When InGaN2 (space group P-4m2) is calculated with DFT (PBE), the volume is 13.8 Å^3/atom.
We ran r2SCAN meta-GGA on zinc-blende CdO and found that its bulk modulus is 106 GPa. In the lab, CdO (Fm-3m) shows a bulk modulus of 147 GPa (powder, high-pressure X-ray diffraction).
We ran DFT (PBEsol) on HfZr3O8 (space group P-4m2) (+0.75% biaxial strain in the (001) plane) and found that its strain energy is 2.082 meV per atom and its average in-plane stress (tensile positive) is 4.243 GPa.
We ran DFT (PBE) on ordered Cd$_{0.25}$Zn$_{0.75}$S (space group P3m1, no. 156) and found that its volume is 21.5 Å^3/atom.